DFT (PBEsol) predicts that Ti<sub>3</sub>Ir<sub>2</sub>NiAl<sub>3</sub> (P-62m, no. 189) (+4.5% biaxial strain in the (0001) plane) has a volume of 15.2 Å³ per atom.
OFR2 gives copper aluminum diselenide (CuAlSe<sub>2</sub>) (P3m1, no. 156) a volume of 21.5 Å³ per atom. Experiment gives CuAlSe2 (I-42d) a volume of 21.54 Å³/atom (diffraction).
SCAN+rVV10 gives palladium diantimonide (PdSb<sub>2</sub>) (Pnnm, no. 58) a volume of 23.3 Å³ per atom. Experiment gives PdSb2 (Pa-3) a volume of 22.51 Å³/atom (diffraction).
HSE06 hybrid DFT gives Rb5Li3O4 (P-43m) a volume of 20.7 Å³ per atom.
r2SCAN+SOC gives ZrTa<sub>2</sub>C (Cmmm, no. 65) (+1% biaxial strain in the (001) plane) a volume of 16.5 Å³ per atom.
PET-MAD-S 1.6 (machine-learned potential) predicts that HfTiZnGa (I-4m2, no. 119) has a volume of 16.6 Å³ per atom.
rVV10 gives seleninyl fluoride (SeOF<sub>2</sub>) (P2<sub>1</sub>/m, no. 11) (at 1 GPa) a volume of 14.8 Å³ per atom. Experimentally, SeOF2 (Pca21) at ambient pressure has a volume of 16.44 Å³/atom (diffraction).
r2SCAN meta-GGA gives ScRbO<sub>2</sub> (P6<sub>3</sub>/mmc, no. 194) a volume of 16.5 Å³ per atom. Experimentally, it has a volume of 14.63 Å³/atom (diffraction).